Simulation summary

Lu2ZrO5 in Cmcm, (001) surface, 10.7 Å film by rev-vdW-DF2 -> calculated smallest direct gap 3.186 eV
Sb2SeTe2 in P-1, #2, two-dimensional (2D) nanosheet, 2 monolayers by r²SCAN+D3(BJ) -> calculated smallest direct gap 0.609 eV; vs experiment: bulk Sb2SeTe2 (alloy, R-3m): band gap 0.38 eV (4.2 K, infrared transmission)
rubidium silver chloride (Rb2AgCl7) in C2/m, #12, (100) face, 10.0-Å-thick slab by HISS -> calculated smallest direct gap 2.329 eV
TaSe2H in R3m, #160, two-dimensional (2D) nanosheet, layer number N = 1 by LAK -> calculated smallest direct gap 3.127 eV